Calculated properties

Formula	Symmetry	System	Method	Remark	Result	experiment
KO2Sc(11-20) slab	R-3m, no. 166	t_film = 6.4 Å	DFT-HSE06	-	calculated VBM–CBM gap 3.89 eV	-
InTe	R3m	sheet, 2 layers	PBEsol+D3(BJ)	-	ionization potential (IP) 5.03 eV	-
HfS2TaTe2	P2/m, no. 10	2D form, 2-layer	optB86b-vdW	-	D(E) averaged from about 0.2 eV below to about 0.2 eV above EF 0.510 states/eV per atom	-
rhombohedral MoS2	-	-	SevenNet-l3i5+D3(BJ) (machine-learned potential)	-	V/N 17.3 Å³ per atom	volume = 17.61 Å³/atom (diffraction)
ordered SnSe1.75S0.25	R3m, no. 160	-	PET-MAD-S 1.6 (machine-learned potential)	-	V/N 26.6 Å³ per atom	-
HfN	F-43m, no. 216	B replacing N (BN), substituted fraction x = 1/16	DFT-PBEsol	-	D(E) averaged from about 0.4 eV below to about 0.4 eV above EF 0.324 states/eV per atom	-
GeSb2SeTe3	R3m, no. 160	-	DFT-r2SCAN	-	calculated min. direct gap 0.435 eV	-
ClHfN	R-3m, no. 166	neutral interstitial F atom (F_{i}), 24-atom supercell, referenced to the pure elements	PBE+D3(BJ)	-	formation enthalpy 0.10 eV	-
AsIn6P5(010) slab	Cm, no. 8	t_film = 12.5 Å	PET-MAD-S 1.6 (machine-learned potential)	-	γ_surf 0.72 J m-2	-
N8Si3Zr3	R3, no. 146	neutral interstitial O atom (O_{i}), 28-atom supercell, referenced to the pure elements	SevenNet-l3i5 (machine-learned potential)	-	formation enthalpy -0.74 eV	-
Ge2N2O	Cc	(010) surface, 8.1 Å film	DFT-PBE	-	ionization potential (IP) 6.61 eV	-
CaCl2	R-3m, no. 166	2D form, 5-layer	HSE06@PBE	-	calculated min. direct gap 7.027 eV	bulk CaCl2 (Pnnm): band gap = 10.5 eV (single crystal, XPS and quantum yield)
zinc-blende InAs	F-43m	neutral Cu interstitial, 32-atom cell	DFT (LDA)	-	calculated energy separation between the highest filled and lowest empty states 0.000 eV	-
MoO2(001) slab	Fd-3m, no. 227	t_film = 4.1 Å	LDA+U	doubtful: it includes the strain energy of another functional's geometry	γ_surf 0.54 J m-2	-
BiSb3Se4Te2	-	2D form	DFT-PBEsol	-	ionization potential (IP) 5.55 eV	-
AgLi2Sn	Fm-3m, no. 225	-	DFT (LDA)	-	D(E) averaged from about 0.2 eV below to about 0.2 eV above EF 0.271 states/eV per atom; mean Fermi velocity ⟨vF⟩ 11.14 10⁵ m/s	-
PdAuAg2	Pmm2	neutral Ag vacancy (next to 6 Ag, 4 Au and 2 Pd), 32-atom cell	DFT-PBEsol	-	mean radial shift ⟨Δr⟩ of the defect's first neighbours (negative if inward) -0.038 Å; maximum change in position of a host atom 0.074 Å	-
Ga2NP(11-20) slab	P3m1, no. 156	t_film = 7.1 Å	PW91	doubtful: it includes the strain energy of another functional's geometry	γ_surf 0.45 J m-2	-
BaHf2O6Sr	P4/mmm, no. 123	-	DFT-PBEsol	-	lattice parameter along the a axis 4.133 Å; unit-cell edge length c 8.266 Å; crystallographic density Dx 7.971 g/cm³; average nearest-neighbor distance 2.229 Å; average bond length from Hf to its 6 closest atoms 2.067 Å	-
Mg2S3SeZn2(11-20) slab	P3m1, no. 156	t_film = 3.9 Å	PET-OMAD-S (machine-learned potential)	-	γ_surf 0.38 J m-2	-
Cd2MgO3	P-3m1, no. 164	neutral Cd vacancy defect (VCd), 24-site supercell	revTPSS	-	net μ_spin per cell 2 μB; maximum atom-resolved spin moment 0.248 μB	-
KMgSb(100) slab	P4/nmm, no. 129	t_film = 19.4 Å	vdW-DF-cx	-	ionization potential (IP) 3.37 eV	-
LiPtSc2	Fm-3m, no. 225	-	PET-OMAD-S (machine-learned potential)	-	V/N 17.3 Å³ per atom	-
GeLiTl(10-10) slab	P6_3mc, no. 186	t_film = 11.7 Å	DFT-PBE	doubtful: it includes the strain energy of another functional's geometry	γ_surf 0.32 J m-2	-